compound, symmetry, system, theory, remark, result, experiment
tetragonal ordered Mg0.5Cd0.5Te, P4/mmm, -, PET-OMAD-S (machine-learned potential), -, min. optical phonon freq. at Γ (imag. as negative) 28.29 cm⁻¹, -
scheelite-type scandium vanadate, I41/a, "+2% biaxial strain in (110), no Poisson relaxation", DFT (r2SCAN), -, total (electronic + ionic) dielectric constant 25, -
orthorhombic Ca3MgO4, Pmmm, -, DFT (r2SCAN), -, calculated lowest direct band-gap energy E_dir 4.548 eV, -
tetragonal RhPt2Sn, P4/mmm, under uniaxial strain of +1.2% in the [110] direction, rev-vdW-DF2, -, density of electronic states g(E) within roughly 0.2 eV on either side of the Fermi level 0.625 states/eV per atom; average vF 2.953 10⁵ m/s, -
monoclinic ordered LiIn0.5Al0.5SeS, C2, -, DFT (r2SCAN), -, formation enthalpy -1.2 eV atom⁻¹, -
monoclinic ordered AgBS0.5Se1.5, C2, -, TM, doubtful, hole effective mass (harmonic mean over directions) 0.342 m0, -
monoclinic LaScNi2Ga2, C2/m, -, DFT-PBEsol, -, a 7.370 Å; lattice parameter b 4.253 Å; lattice constant c 6.812 Å; density 6.855 g/cm³; average nearest-neighbor distance 2.635 Å; average distance between Sc and its 12 nearest neighbours 2.788 Å, -
rhombohedral CsMgZnBO3Br2, R3, -, hybrid DFT (HSE06), -, formation enthalpy -2.2 eV atom⁻¹, -
orthorhombic zirconium germanate, Cmmm, "(001) biaxial strain, ε = -1.5%", DFT-PBEsol, without LO-TO splitting, top zone-centre optical mode 809 cm⁻¹, "unstrained ZrGeO4 (I41/a): highest zone-centre phonon 802 cm⁻¹ (powder, Raman spectroscopy)"
tetragonal Hf2Zr2N3, I4/mmm, with the lattice vectors of Hf2Nb2N3, DFT (r2SCAN), -, phonon contribution to the basal-plane electrical resistivity at 300 K 40.03 μΩ-cm; 300 K lattice-scattering resistivity along c 32.25 μΩ-cm; e-ph coupling constant 0.817; electron mean free path (EMFP) at 300 K 4.208 nm, -
tetragonal InNbO3, P4mm, -, hybrid DFT (HSE06), doubtful: two programs disagree under PBEsol, lattice constant c 5.712 Å, -
trigonal La3YS6, P3m1, "-1.5% biaxial strain in (11-20), no Poisson relaxation", GAM, -, E(ε) − E(0) 5.973 meV/atom; mean biaxial stress (tension positive) -1.875 GPa, -